Relaxed structures from a DFT study of Mo on Pb's site in PbZrO3 (Pbam)

They can include metastable forms and reference structures, such as a clean host or a free molecule. Learned potentials proposed many of the starting structures, and made any amorphous part.

A periodic cell (48 O, 16 Pb and 16 Zr atoms), relaxed in HSE06:
80
Lattice="-5.9157 0 8.2202 5.9157 0 8.2202 0 11.8259 0" pbc="T T T"
O 0.185 2.86 1.82
O -0.2 9.032 1.839
Zr 1.42 4.463 2.052
Zr -1.4 7.382 2.06
O 0.038 5.953 2.182
O 0.017 0.03 2.408
Pb 1.113 1.483 4.11
O -1.312 1.836 4.11
O 1.647 4.114 4.11
Pb -1.841 4.447 4.109
Pb 1.838 7.39 4.111
O -1.603 7.749 4.111
O 1.314 10.029 4.11
Pb -1.111 10.343 4.107
O 0.018 0.031 5.812
O -2.929 5.924 5.794
O 2.991 5.925 5.784
O -2.932 0 6.025
O 0.039 5.954 6.038
O 2.971 11.823 6.04
Zr -1.535 1.465 6.159
Zr 4.366 1.452 6.156
Zr 1.421 4.463 6.168
Zr -1.399 7.382 6.161
Zr -4.36 10.392 6.165
Zr 1.545 10.377 6.161
O 0.184 2.861 6.4
O -2.777 3.091 6.399
O 3.145 3.098 6.391
O -3.156 8.744 6.357
O 2.76 8.742 6.368
O -0.201 9.032 6.383
O -1.197 1.221 8.217
O 4.719 1.218 8.224
Pb -4.769 1.569 8.174
Pb -1.774 4.314 8.218
Pb 4.141 4.313 8.219
O -4.124 4.769 8.223
O 1.792 4.769 8.216
O -1.764 7.147 8.224
O 4.154 7.148 8.217
Pb -4.117 7.49 8.215
Pb 1.798 7.492 8.228
Pb -1.167 10.273 8.232
Pb 4.747 10.273 8.211
O -4.725 10.618 8.219
O 1.191 10.619 8.22
Pb 1.147 1.57 8.265
O 0.17 2.887 10.027
O 3.141 3.093 10.041
O -2.767 3.103 10.051
O -3.154 8.744 10.072
O 2.764 8.748 10.08
O -0.221 9.057 10.1
Zr -1.549 1.452 10.284
Zr 4.38 1.466 10.28
Zr 1.423 4.477 10.277
Zr -1.409 7.375 10.273
Zr -4.37 10.377 10.279
Zr 1.555 10.393 10.275
O -2.947 0 10.399
O 2.984 0 10.416
O 0.036 5.962 10.409
O 0.056 0.082 10.559
O 2.984 5.927 10.646
O -2.929 5.929 10.657
Pb 1.107 1.461 12.329
O -1.31 1.813 12.331
O 1.65 4.117 12.33
Pb -1.846 4.442 12.326
Pb 1.862 7.409 12.335
O -1.613 7.783 12.33
O 1.301 10.072 12.33
Pb -1.115 10.226 12.335
O 0.057 0.082 14.099
O 0.04 5.966 14.251
Zr 1.423 4.477 14.383
Zr -1.41 7.374 14.388
O 0.169 2.887 14.634
O -0.225 9.06 14.556
